In₇P₄Sb₃ (R3m, rhombohedral) by DFT (PBEsol) -> heat of formation -0.09 eV atom⁻¹
Ga₇AlAs₂Sb₆ (Pm, monoclinic), biaxially strained by +1.6% in the (001) plane by DFT (PBEsol) -> volume per atom 27.6 Å^3/atom
MoRuCoAl (Pmmm, orthorhombic) by PET-OMat-S (machine-learned potential) -> heat of formation -0.18 eV atom⁻¹
Ca₃MgO₁₂ (C2, monoclinic) by DFT (PBEsol) -> optical absorption threshold at 10 per micron 3.473 eV, spectral reflectance at 589 nm 10.73 %, real refractive index (589 nm) 1.974, extinction coefficient at 589 nm 0.000, real refractive index (193 nm) 2.163, extinction coefficient at 193 nm 0.453
Zr₃Ti₃Sn₂Ga (P6̄2m, hexagonal) by HISS+SOC -> calculated band gap E_g 0.00 eV
L10 CoPt (P4/mmm), -0.75% biaxial strain in the (001) plane by DFT-LDA -> total magnetic moment per atom 1.02 μB per atom; vs observed: unstrained CoPt (P4/mmm): net moment = 1.2 μB/atom
Ba₂Co₃P₃ (Immm, orthorhombic) by MACE-MPA-0 (machine-learned potential) -> bulk modulus B 66 GPa
GeSn₃S₇Te (P3m1, trigonal) by SOGGA -> density of states within about 0.4 eV of the Fermi energy 0.182 states/eV per atom
ZnSc₂O (R3̄m, rhombohedral) by HSE12 -> Debye temperature derived from elastic moduli 530.8 K
C20H8Se2 (P21/c) by HSE06+D3 -> volume per atom 11.3 Å^3/atom
XeF₄ (I4/m, tetragonal), pressurized to 4 GPa by HSE06+D3 -> relative volume variation -17.97 %
In2Zn5 (R-3m) by PET-OMAD-S (machine-learned potential) -> heat of formation 0.09 eV atom⁻¹